DFT results

HfZr3S8 [I-42m] by GGA-PBEsol -> computed smallest direct gap 1.009 eV
6H-SiC, starting from the P63mc structure by SevenNet-l3i5+D3(BJ) (machine-learned potential) -> elastic constant C44 106.6 GPa, energy relative to the wurtzite structure -1.76 meV/atom, Poisson's ratio (Hill average) 0.259, Vickers hardness (empirical estimate) 18.87 GPa, longitudinal speed of sound in a polycrystal 10.88 km/s, transverse speed of sound in a polycrystal 6.208 km/s; vs lab value: C44 = 163 GPa (6-layer polytype, single crystal, 300 K), Poisson's ratio = 0.17 (6H), Knoop hardness = 2480 kgf/mm² (6H), longitudinal speed of sound = 13260 m/s (6H, 300 K); SiC (phase not stated): transverse speed of sound = 7.74 km/s (ceramic, SiC-B grade, density 3.23 g/cm3)
zinc-blende AlAs [F-43m], +2.25% biaxial strain in the (001) plane by GW (G0W0@PBE) -> computed smallest direct gap 2.369 eV; vs lab value: unstrained AlAs (F-43m): smallest direct gap = 3.0 eV (approximate)
CdMn5S6 [C2/m] by LDA (remark: not the ground state) -> density of states within about 0.4 eV of the Fermi level 0.721 states/eV per atom, spin polarisation near the Fermi level 2.43 %, largest spin moment on one atom 3.881 μB